Simulation summary

HfZr2TiO8 in Pmm2 (at 10 GPa) was studied in LDA, where its lattice constant a equals 3.456 Å, its lattice constant b equals 6.906 Å, its lattice constant c equals 4.987 Å, its density equals 7.489 g/cm³, its mean distance to the nearest neighbour equals 1.981 Å and its shortest distance from Zr to its first shell of neighbours equals 1.979 Å.

wurtzite-derived MgGeN2 ((001)-plane biaxial strain: +0.75%) was studied in PBEsol, where its lattice constant a equals 5.540 Å, its lattice constant b equals 6.670 Å, its lattice constant c equals 5.148 Å, its density equals 4.363 g/cm³, its mean distance to the nearest neighbour equals 1.919 Å and its shortest distance from N to its first shell of neighbours equals 1.857 Å. As measured, MgGeN2 (wurtzite-derived orthorhombic, Pna21) has a = 5.494, b = 6.611, c = 5.166 Å (powder, on the paper's own axes). As measured, unstrained MgGeN2 (Pna21) has a density of 4.41 g/cm³ (X-ray density, X-ray powder diffraction).

Within PBE, tetragonal NbV4Pd4P4 in I4/m, No. 87 is found to have a lattice constant a of 10.34 Å and a lattice constant c of 3.456 Å.

Within PBEsol, orthorhombic Mo5B6 in Cmmm, No. 65 ((001)-plane biaxial strain: -1.5%) is found to have a lattice constant a of 3.021 Å, a lattice constant b of 21.95 Å, a lattice constant c of 3.173 Å, a density of 8.597 g/cm³, a mean distance to the nearest neighbour of 2.024 Å and a shortest distance from Mo to its first shell of neighbours of 2.277 Å.

Within PBE+D3(BJ), hexagonal MoVS4 in P-6m2, No. 187 (+1% strain applied along the [1-100] axis) is found to have a lattice constant a of 3.165 Å, a lattice constant c of 11.80 Å, a density of 4.491 g/cm³, a mean distance to the nearest neighbour of 2.369 Å, a shortest distance from V to its first shell of neighbours of 2.342 Å and a longest distance from V to its first shell of neighbours of 2.350 Å.

Within PBE, BaTi3O6 in P4/mmm is found to have a lattice constant a of 3.968 Å, a lattice constant c of 7.720 Å, a density of 5.149 g/cm³, a mean distance to the nearest neighbour of 2.089 Å, a shortest distance from Ba to its first shell of neighbours of 2.806 Å and a longest distance from Ba to its first shell of neighbours of 2.924 Å.

Within PBEsol, W4Mo in R-3m is found to have a lattice constant a of 4.457 Å, a lattice constant c of 13.64 Å, a density of 17.65 g/cm³ and a mean distance to the nearest neighbour of 2.728 Å.

Within PBEsol, Cd3Se3O10 in P21 (-4.5% biaxial strain in the (010) plane) is found to have a lattice constant a of 8.014 Å, a lattice constant b of 5.569 Å, a lattice constant c of 10.26 Å, a density of 5.622 g/cm³, a mean distance to the nearest neighbour of 1.795 Å and a shortest distance from O to its first shell of neighbours of 1.654 Å. As measured, Cd3Se3O10 (P21) has a = 8.303, b = 5.338, c = 10.848 Å (diffraction, on the paper's own axes).

Within PBE+D3(BJ), Pt3S2Se4 in P3m1 (+0.5% biaxial strain in the (0001) plane) is found to have a lattice constant a of 3.727 Å, a lattice constant c of 14.16 Å, a density of 9.411 g/cm³, a mean distance to the nearest neighbour of 2.481 Å, a shortest distance from Se to its first shell of neighbours of 2.505 Å and a longest distance from Se to its first shell of neighbours of 2.516 Å.

Within PBE+D3(BJ), tetragonal CuInF2Cl2 in P4mm, No. 99 is found to have a lattice constant a of 3.626 Å, a lattice constant c of 7.711 Å, a density of 4.704 g/cm³ and a mean distance to the nearest neighbour of 2.277 Å.

Within rev-vdW-DF2, orthorhombic Al3B5N8 in Pmm2, No. 25 (3 GPa) is found to have a lattice constant a of 2.698 Å, a lattice constant b of 5.912 Å, a lattice constant c of 9.686 Å, a density of 2.655 g/cm³, a mean distance to the nearest neighbour of 1.523 Å and a shortest distance from N to its first shell of neighbours of 1.382 Å.

rhombohedral CaB2SnO6 in R-3, No. 148 (4 GPa) was studied in PBE, where its lattice constant a equals 4.878 Å, its lattice constant c equals 16.00 Å, its density equals 4.176 g/cm³, its mean distance to the nearest neighbour equals 1.548 Å, its shortest distance from Ca to its first shell of neighbours equals 2.357 Å and its longest distance from Ca to its first shell of neighbours equals 2.357 Å. Measurements on CaB2SnO6 (nordenskiöldine, R-3) at ambient pressure find a = 4.853 Å and a density of 4.2 g/cm³.

rhombohedral InAlPSb in R3m, No. 160 ((0001)-plane biaxial strain: +1%) was studied in LDA, where its lattice constant a equals 4.229 Å, its lattice constant c equals 20.80 Å, its density equals 4.556 g/cm³, its mean distance to the nearest neighbour equals 2.549 Å, its shortest distance from Al to its first shell of neighbours equals 2.514 Å and its longest distance from Al to its first shell of neighbours equals 2.638 Å.

rhombohedral BiSb3Te6 in R3m, No. 160 (-2.4% strain applied along the [1-100] axis) was studied in PBE+D3(BJ), where its lattice constant a equals 4.231 Å, its lattice constant c equals 60.47 Å, its density equals 7.011 g/cm³, its mean distance to the nearest neighbour equals 3.031 Å, its shortest distance from Sb to its first shell of neighbours equals 2.989 Å and its longest distance from Sb to its first shell of neighbours equals 3.151 Å.

Within PBEsol, trigonal YSc2Ga3N6 in P3m1, No. 156 (3 GPa) is found to have a lattice constant a of 3.137 Å, a lattice constant c of 15.01 Å, a density of 6.127 g/cm³, a mean distance to the nearest neighbour of 2.181 Å, a shortest distance from Sc to its first shell of neighbours of 2.200 Å and a longest distance from Sc to its first shell of neighbours of 2.230 Å.

Within r²SCAN, rhombohedral Mg3GaAlO6 in R3m, No. 160 (+0.5% strain applied along the [0001] axis) is found to have a lattice constant a of 3.174 Å, a lattice constant c of 40.91 Å, a density of 3.707 g/cm³, a mean distance to the nearest neighbour of 1.937 Å, a shortest distance from Al to its first shell of neighbours of 2.045 Å and a longest distance from Al to its first shell of neighbours of 2.047 Å.

HfSi3C2Ge2 in P3m1 (at 6 GPa) was studied in rev-vdW-DF2, where its lattice constant a equals 3.029 Å, its lattice constant c equals 14.54 Å, its density equals 6.210 g/cm³, its mean distance to the nearest neighbour equals 2.124 Å and its mean distance from the Hf site to its first shell of neighbours equals 2.169 Å.

monoclinic ordered Zr0.5Ti0.5O2 in C2/m, No. 12 was studied in PBE, where its lattice constant a equals 10.99 Å, its lattice constant b equals 3.918 Å, its lattice constant c equals 7.833 Å, its density equals 4.286 g/cm³, its mean distance to the nearest neighbour equals 1.981 Å and its β of the conventional cell equals 111.0 °. In experiments on Zr0.5Ti0.5O2 (orthorhombic, Pbcn), the density is 5.06 g/cm³.

tetragonal ordered ZrIn1.5Al1.5 in P-4m2, No. 115 (+3% strain applied along the [001] axis) was studied in PBE, where its lattice constant a equals 4.255 Å, its lattice constant c equals 8.895 Å, its density equals 6.268 g/cm³, its mean distance to the nearest neighbour equals 3.009 Å, its shortest distance from Zr to its first shell of neighbours equals 3.009 Å and its longest distance from Zr to its first shell of neighbours equals 3.134 Å.

orthorhombic NiCrAlO4 in Imma, No. 74 was studied in PBE+U, where its lattice constant a equals 5.797 Å, its lattice constant b equals 6.029 Å and its lattice constant c equals 8.214 Å.

Within PBEsol, epsilon-Fe ((0001)-plane biaxial strain: +1.5%) is found to have a lattice constant a of 2.464 Å, a lattice constant c of 3.810 Å, a density of 9.262 g/cm³, a mean distance to the nearest neighbour of 2.377 Å, a shortest distance from Fe to its first shell of neighbours of 2.377 Å and a longest distance from Fe to its first shell of neighbours of 2.464 Å. As measured, unstrained Fe (Im-3m) has a density of 7870 kg/m³ (at STP).

cubic TiCr4Re24 in I-43m, No. 217 was studied in PBE, where its lattice constant a equals 9.580 Å.

Within PBE, monoclinic InGa5Al2N8 in Cm, No. 8 is found to have a lattice constant a of 21.80 Å, a lattice constant b of 3.235 Å, a lattice constant c of 5.620 Å, a density of 5.459 g/cm³, a mean distance to the nearest neighbour of 1.944 Å and a β of the conventional cell of 104.9 °.

Within PBE, monoclinic YAl3O6 in C2/m, No. 12 ((001)-plane biaxial strain: +1.5%) is found to have a lattice constant a of 10.94 Å, a lattice constant b of 3.335 Å, a lattice constant c of 6.896 Å, a density of 3.708 g/cm³, a mean distance to the nearest neighbour of 1.856 Å and a shortest distance from Y to its first shell of neighbours of 2.242 Å.

In5N2P2As in I-4m2 (-2% biaxial strain in the (001) plane) was studied in PBEsol, where its lattice constant a equals 3.865 Å, its lattice constant c equals 28.31 Å, its density equals 5.803 g/cm³, its mean distance to the nearest neighbour equals 2.344 Å, its shortest distance from P to its first shell of neighbours equals 2.491 Å and its longest distance from P to its first shell of neighbours equals 2.495 Å.

B11 TiCu was studied in PBE, where its lattice constant a equals 3.127 Å, its lattice constant c equals 5.907 Å, its density equals 6.404 g/cm³ and its mean distance to the nearest neighbour equals 2.606 Å. When TiCu (P4/nmm) is measured, a = 3.12, c = 5.92 Å (B11). When TiCu (amorphous) is measured, the density is 6.25 g/cm³.

Within PBE+D3(BJ), monoclinic ZrPtSe4 in P2/c, No. 13 ((100)-plane biaxial strain: +0.5%) is found to have a lattice constant a of 5.896 Å, a lattice constant b of 7.173 Å, a lattice constant c of 6.428 Å, a density of 7.361 g/cm³, a mean distance to the nearest neighbour of 2.568 Å and a shortest distance from Pt to its first shell of neighbours of 2.526 Å.

Within PBEsol, rutile SnO2 in P42/mnm is found to have a lattice constant a of 4.773 Å, a lattice constant c of 3.217 Å, a density of 6.830 g/cm³, a mean distance to the nearest neighbour of 2.067 Å, a shortest distance from O to its first shell of neighbours of 2.067 Å and a longest distance from O to its first shell of neighbours of 2.073 Å. Measurements on SnO2 (P42/mnm) find a = 4.737, c = 3.186 Å (rutile, low temperature) and a density of 6.95 g/cm³ (298 K).

Zr2TiSnS8 in P2/m (+1.5% uniaxial strain along [100]) was studied in PBE+D3(BJ), where its lattice constant a equals 6.359 Å, its lattice constant b equals 3.567 Å, its lattice constant c equals 11.25 Å, its density equals 3.940 g/cm³, its mean distance to the nearest neighbour equals 2.514 Å and its shortest distance from Ti to its first shell of neighbours equals 2.451 Å.

ErTbTi2Fe22 in Cm was studied in PBE, where its lattice constant a equals 11.96 Å, its lattice constant b equals 4.710 Å, its lattice constant c equals 11.96 Å and its β of the conventional cell equals 90.60 °.

orthorhombic PdAg2 in Immm, No. 71 (3 GPa) was studied in PBE, where its lattice constant a equals 2.879 Å, its lattice constant b equals 4.002 Å, its lattice constant c equals 8.569 Å, its density equals 10.84 g/cm³, its mean distance to the nearest neighbour equals 2.835 Å and its shortest distance from Ag to its first shell of neighbours equals 2.831 Å.

Within PBEsol, LiLaVAs2 in Pmmm (spins alternating (100) planes) is found to have a lattice constant a of 4.041 Å, a lattice constant b of 4.106 Å, a lattice constant c of 5.749 Å, a density of 6.033 g/cm³ and a mean distance to the nearest neighbour of 2.671 Å.